DFT results

compound & space group & system & theory & remark & result & observed \\
\hline
Pd & Fm$\bar{3}$m, cubic & - & DFT-PBEsol & - & bulk modulus 205 GPa & bulk modulus = 193 GPa (compressibility) \\
chalcopyrite ZnGeP$_{2}$ & - & - & revTPSS & - & electron band mass 0.34 m₀ & - \\
wurtzite MgTe & P6$_{3}$mc, hexagonal & - & optB88-vdW & - & mean atomic volume 34 Å3/atom & volume = 32.42 Å³/atom (diffraction) \\
Cu$_{3}$Sc$_{2}$GaO$_{6}$ & C2/m, monoclinic & - & DFT-PBEsol & doubtful & m$_{h}$* (harmonic average over directions) 2.779 m₀ & - \\
Ga2AlNAs2 & I-4m2 & +2% biaxial strain in the (001) plane, other dimensions held & DFT-PBE & - & strain-induced change in total energy 8.637 meV per atom; mean in-plane normal stress in the tension-positive convention 3.542 GPa & - \\
NaNGeO & R3m, rhombohedral & - & DFT-PBEsol & doubtful: the cell is unstable against strain in DFT & stiffness matrix element C11 32.10 GPa; stiffness matrix element C12 15.48 GPa; stiffness matrix element C13 16.83 GPa; stiffness matrix element C33 89.63 GPa; stiffness matrix element C44 -86.67 GPa & - \\
In$_{3}$GaSb$_{4}$ & P$\bar{4}$3m, cubic & - & DFT-PBEsol & - & heat of formation -0.1 eV per atom & - \\
Nb$_{3}$Ir & Pm$\bar{3}$n, cubic & - & DFT-PBEsol & - & room-temperature resistivity 39 micro-ohm cm & - \\
AlSb & F-43m & +3% uniaxial strain along [001], other dimensions held & GW (G0W0 from PBE) & - & calculated bandgap energy 1.6 eV & unstrained AlSb (F-43m): band gap = 1.58 eV (indirect) \\
NaNSiO & R3m, rhombohedral & - & SCAN & - & heat of formation -0.7 eV per atom & - \\
MgMoN2 & P63/mmc & +2% biaxial strain in the (0001) plane & PET-MAD-S 1.6 (machine-learned potential) & - & mean κ$_{lat}$ (T = 300 K) 39.40 W/(m K); lattice thermal conductivity perpendicular to the c axis at room temperature 47.15 W/(m K); lattice thermal conductivity κ$_{L}$ along c at room temperature 23.89 W/(m K); average κ$_{L}$ at room temperature (isotopically pure) 47.72 W/(m K) & - \\
Hf3MoN4 & P-6m2 & - & DFT-PBEsol & - & density of states N(E) averaged over approximately E$_{F}$ ± 0.2 eV 0.515 states/eV per atom & - \\